Simulation summary

[DFT-LDA] PdSr2O3 (Immm): atomic volume = 14.4 Å³/atom [measured: volume 15.10 Å³/atom (diffraction)]
[PET-OMat-S+D3(BJ) (machine-learned potential)] ordered Ga0.75Al0.25P0.5As0.5 (Cm), uniaxial [001] strain of -0.75%: strain energy per atom = 0.407 meV per atom, uniaxial stress σ (positive in tension) = -0.833 GPa
[SevenNet-l3i5 (machine-learned potential)] AgRu2Nb (Fm-3m) (remark: without LO-TO splitting): highest Γ-point phonon frequency = 211 1/cm
[vdW-DF-C09] Sc2Ge2S5 (P-3m1): atomic volume = 20.5 Å³/atom
[DFT-LDA] Ag2InGaO4 (C2/m): computed Eg^dir = 0.841 eV
[DFT (PBEsol)] MnS (manganese sulfide) (P63/mmc) (remark: doubtful): mean density of states in a window of roughly ±0.2 eV centred on EF = 0.065 states/eV per atom
[PW91] TaCr5N6 (P-6m2): computed bandgap = 0.00 eV
[DFT (PBEsol)] ordered GaP0.5As0.5 (R3m), constrained to the In2PAs lattice: lowest optical-branch frequency at the BZ center (negative for an imaginary mode) = 74.87 1/cm
[DFT (PBE)] Ir9NbTaTi (P4mm): mean density of states in a window of roughly ±0.4 eV centred on EF = 0.494 states/eV per atom
[DFT (PBEsol)] IrTiBr6 (C2/c) (remark: doubtful: it includes the strain energy of another functional's geometry): heat of formation = -0.96 eV/atom
[DFT (PBEsol)] Fe5Pt (P-3m1): mean density of states in a window of roughly ±0.2 eV centred on EF = 1.134 states/eV per atom, degree of spin polarisation around EF = -41.16 %, maximum atom-resolved spin moment = 2.727 μ_B
[HSE06@PBE] cubic cesium antimonide (Fm-3m), -3% strain along the [110] axis, no transverse cell relaxation: computed Eg^dir = 1.665 eV [measured: unstrained Cs3Sb (alloy, Fd-3m): band gap 1.6 eV (300 K)]
[DFT (PBE)] GaAl2P3 (P3m1): D_calc = 2.874 g/cm3, mean distance to the closest neighbouring atom = 2.382 Å, a = 3.893 Å, lattice parameter c = 9.534 Å, mean distance between the aluminum site and the 4 closest atoms = 2.383 Å
[r2SCAN meta-GGA] TiSiC2 (P3m1): heat of formation = -0.27 eV/atom
[DFT-LDA] ordered Hf0.5Zr0.5S2 (Pmmn) (remark: doubtful: it includes the strain energy of another functional's geometry): heat of formation = -1.49 eV/atom
[r2SCAN+D3(BJ)] Be2PbGe2 (P4/nmm) (remark: doubtful: it includes the strain energy of another functional's geometry): heat of formation = 0.33 eV/atom